C7Ca3Sc2 in I4/mmm was studied in r2SCAN meta-GGA, where its V/N equals 14.2 Å³/atom.

Experimentally, Bi4S3 (R-3m) has a volume of 27.83 Å³/atom (diffraction). Bi4S3 in R3m was studied in r2SCAN+rVV10, where its V/N equals 31.0 Å³/atom.

AsPdY in P63mc was studied in r2SCAN meta-GGA, where its V/N equals 19.9 Å³/atom.

Within r2SCAN meta-GGA, Fe4GeN5 in P1 is found to have a V/N of 11.2 Å³/atom.